Q: What does PET-OMAD-S (machine-learned potential) give for Sn4Rh (Ccce)?
A: The volume is 22.6 Å³/atom.

Task: estimate the DFT (r2SCAN) result for In4Mo2Sc (I4/mmm).
Answer: volume 20.1 Å³/atom

Task: estimate the r²SCAN+D4 result for SrHOI (P63mc).
Answer: volume 22.5 Å³/atom

Q: What does DFT (PBEsol) give for RuFeHfSr3O9 (P3m1)?
A: The volume is 12.0 Å³/atom.

Experimentally, TlS (I4/mcm) has a volume of 25.76 Å³/atom (diffraction).
Q: What does DFT-LDA give for tetragonal TlS (I4/mcm)?
A: The volume is 24.0 Å³/atom.

Task: estimate the DFT (r2SCAN) result for InPd7Ge2 (I4/mmm).
Answer: volume 16.2 Å³/atom

Task: estimate the SevenNet-0 (machine-learned potential) result for CoFeMnTi (F-43m).
Answer: volume 12.3 Å³/atom

Experiment gives HMgOF (Pnma) a volume of 9.10 Å³/atom (diffraction).
Q: What does SevenNet-0+D3(BJ) (machine-learned potential) give for HMgOF (Pmn21)?
A: The volume is 8.8 Å³/atom.

In the lab, RuSmGe (Pnma) shows a volume of 19.11 Å³/atom (diffraction).
Task: estimate the hybrid DFT (HSE06) result for RuSmGe (P4/nmm).
Answer: volume 22.1 Å³/atom

Q: What does HSE06+D3 give for PoHgSe2 (C2/m)?
A: The volume is 29.1 Å³/atom.

Measurements on HgCe (Pm-3m) find a volume of 27.61 Å³/atom (diffraction).
Task: estimate the MACE-MPA-0 (machine-learned potential) result for HgCe (Pm-3m).
Answer: volume 28.2 Å³/atom

In experiments on PtFe3 (Pm-3m), the volume is 14.49 Å³/atom (diffraction).
Q: What does MEAM (force field) give for PtFe3 (P63/mmc)?
A: The volume is 12.6 Å³/atom.

Q: What does hybrid DFT (HSE06) give for SnAg2MgTe2Se2 (Fmm2)?
A: The volume is 30.5 Å³/atom.

Measurements on AuSr2N (Cmcm) find a volume of 23.61 Å³/atom (diffraction).
Task: estimate the DFT (r2SCAN) result for AuSr2N (R-3m).
Answer: volume 24.2 Å³/atom

Q: What does DFT (r2SCAN) give for ScO (R-3m)?
A: The volume is 14.2 Å³/atom.

Task: estimate the DFT (PBEsol) result for ordered InP0.5As0.5 (Pmc21).
Answer: volume 26.7 Å³/atom

Task: estimate the vdW-DF3-opt1 result for TlRb2As (Amm2).
Answer: volume 38.3 Å³/atom

Q: What does SevenNet-0 (machine-learned potential) give for CoFeSc4Si2Ge2 (Cm)?
A: The volume is 16.6 Å³/atom.

Q: What does DFT (PBEsol) give for Sn2SrTe3 (C2/m) (remark: doubtful: it relaxed to a cell whose proportions differ from the given one's by over 8%)?
A: The volume is 33.1 Å³/atom.

Q: What does PET-OMat-S (machine-learned potential) give for In12Se3S (R-3m)?
A: The volume is 28.0 Å³/atom.

Task: estimate the DFT (PBEsol) result for CoTiSi (Pnma).
Answer: volume 12.6 Å³/atom

Task: estimate the DFT (r2SCAN) result for HgAg2GeSe2Te2 (Fmm2).
Answer: volume 29.4 Å³/atom

Q: What does DFT (PBEsol) give for TaCaBa2O6 (C2/m)?
A: The volume is 15.1 Å³/atom.

Q: What does r²SCAN+D4 give for MgCdS2 (P-4m2)?
A: The volume is 23.7 Å³/atom.

Task: estimate the DFT (r2SCAN) result for Ir2CuZn3 (P2/m).
Answer: volume 13.3 Å³/atom

Task: estimate the DFT (r2SCAN) result for SnBi2As (C2/m).
Answer: volume 29.1 Å³/atom

Q: What does rev-vdW-DF2 give for W4S6TeSe (Pm)?
A: The volume is 19.3 Å³/atom.

Task: estimate the r²SCAN+D3(BJ) result for ReMoS4 (Pc).
Answer: volume 17.7 Å³/atom

Measurements on HgS (F-43m) find a volume of 25.05 Å³/atom (diffraction).
Task: estimate the DFT (PBEsol) result for HgS (mercury sulfide) (Pmmn).
Answer: volume 28.0 Å³/atom

Task: estimate the DFT (PBEsol) result for YAl2InN4 (P2/m).
Answer: volume 10.8 Å³/atom

Task: estimate the DFT (r2SCAN) result for Mg2Zn3S3O2 (P1).
Answer: volume 16.5 Å³/atom

Task: estimate the PET-OMat-S (machine-learned potential) result for CdPdMnTi (Pmmm).
Answer: volume 15.8 Å³/atom